First-principles data

Calculations on MnGaO2(OH)2 (Fdd2) with r2SCAN+U yield a calculated minimum vertical gap between the valence and conduction bands of 1.67 eV. Calculations on SnCs₃F₅ (Amm2) with r2SCAN yield a calculated minimum vertical gap between the valence and conduction bands of 3.75 eV. With r2SCAN, we obtain for NaBa2VO5 (I4cm) a calculated minimum vertical gap between the valence and conduction bands of 1.96 eV. With HSE06, we obtain for Li₈O₇B₂ (P1̄) a calculated minimum vertical gap between the valence and conduction bands of 6.30 eV. Calculations on NbTeSCl₂ (Cm) with HSE06 yield a calculated minimum vertical gap between the valence and conduction bands of 1.60 eV. With r2SCAN, we obtain for Na3CuMn2Te4 (Cm) a calculated minimum vertical gap between the valence and conduction bands of 1.86 eV. With HSE06, we obtain for PON (R32) a calculated minimum vertical gap between the valence and conduction bands of 7.02 eV. As measured, Al2MgS4 (Pnma) has a band gap of 4.14 eV (single crystal, 300 K, optical energy gap). Calculations on Al₂MgS₄ (I4̄2d) with r2SCAN yield a calculated minimum vertical gap between the valence and conduction bands of 3.46 eV. Calculations on Hg3Tc2O8 (P-1) with HSE06 yield a calculated minimum vertical gap between the valence and conduction bands of 2.16 eV. With HSE06, we obtain for Nb₂YLaO₈ (I4̄) a calculated minimum vertical gap between the valence and conduction bands of 5.61 eV. Calculations on CdSr₂BaSi₂O₈ (P3̄) with HSE06 yield a calculated minimum vertical gap between the valence and conduction bands of 5.76 eV, a mass density of 5.09 g/cc and an E_hull (compound itself excluded from the hull) of 23 meV/atom. With HSE06, we obtain for CsCdAs (Cmcm) a calculated minimum vertical gap between the valence and conduction bands of 1.46 eV. Calculations on LaGeAsO₆ (P312) with HSE06 yield a calculated minimum vertical gap between the valence and conduction bands of 6.06 eV. Experiment gives RaF2 (Fm-3m) a density of 6.7 g/cm³ (cubic, 298 K). With r2SCAN0, we obtain for fluorite-type RaF₂ a calculated minimum vertical gap between the valence and conduction bands of 9.23 eV, a mass density of 6.79 g/cc and an E_hull (compound itself excluded from the hull) of -922 meV/atom. With HSE06, we obtain for InPaF8 (P-4) a calculated minimum vertical gap between the valence and conduction bands of 6.40 eV. Calculations on GaInSe₃ (R3m) with r2SCAN+rVV10 yield a calculated minimum vertical gap between the valence and conduction bands of 0.86 eV. With r2SCAN+U, we obtain for MoKRb₂F₆ (Fm3̄m) a calculated minimum vertical gap between the valence and conduction bands of 4.00 eV. With r2SCAN+U+rVV10, we obtain for MoSiI₂Br₅ (P2₁) a calculated minimum vertical gap between the valence and conduction bands of 2.68 eV. Calculations on YKFr₂Cl₆ (Fm3̄m) with r2SCAN+rVV10 yield a calculated minimum vertical gap between the valence and conduction bands of 5.70 eV. Calculations on Bi₂Sr₂Ba (P3̄m1) with HSE06 yield a calculated minimum vertical gap between the valence and conduction bands of 1.35 eV. Calculations on Sc₂PbSe₄ (R3̄m) with HSE06 yield a calculated minimum vertical gap between the valence and conduction bands of 2.21 eV. With HSE06, we obtain for CsAgMg2Te3 (P42/mmc) a calculated minimum vertical gap between the valence and conduction bands of 1.63 eV. With r2SCAN, we obtain for SrEuC₂O₆ (R3̄) a calculated minimum vertical gap between the valence and conduction bands of 0.90 eV. When MgSe (F-43m) is measured, the band gap is 4.0 eV (zincblende). With HSE06, we obtain for zinc-blende MgSe a calculated minimum vertical gap between the valence and conduction bands of 3.68 eV. Calculations on TiNa₂N₂ (P4₂/mcm) with HSE06 yield a calculated minimum vertical gap between the valence and conduction bands of 3.24 eV and a mass density of 2.19 g/cc. Calculations on YLaS₄ (P2₁) with HSE06 yield a calculated minimum vertical gap between the valence and conduction bands of 1.79 eV. In experiments on AlAgTe2 (chalcopyrite, I-42d), the band gap is 2.35 eV. Calculations on AlAgTe₂ (P4₁2₁2) with HSE06 yield a calculated minimum vertical gap between the valence and conduction bands of 2.12 eV. Calculations on NbBa₂TlO₆ (Fm3̄m) with HSE06 yield a calculated minimum vertical gap between the valence and conduction bands of 4.09 eV, a mass density of 7.49 g/cc and an E_hull (compound itself excluded from the hull) of -23 meV/atom. In experiments on CuYSe2 (trigonal, P-3), the density is 5.57 g/cm³ (X-ray). With HSEsol, we obtain for CuYSe₂ (P2₁/c) a calculated minimum vertical gap between the valence and conduction bands of 1.80 eV, a mass density of 6.29 g/cc and an E_hull (compound itself excluded from the hull) of -6 meV/atom. Calculations on SnRb₃F₅ (I4cm) with PBE yield a calculated minimum vertical gap between the valence and conduction bands of 3.71 eV. Calculations on Mg₂SeS (R3̄m) with HSE06 yield a calculated minimum vertical gap between the valence and conduction bands of 3.73 eV. Calculations on KAlTiO4 (P31c) with HSE06 yield a calculated minimum vertical gap between the valence and conduction bands of 5.97 eV, a mass density of 2.54 g/cc and an E_hull (compound itself excluded from the hull) of -13 meV/atom.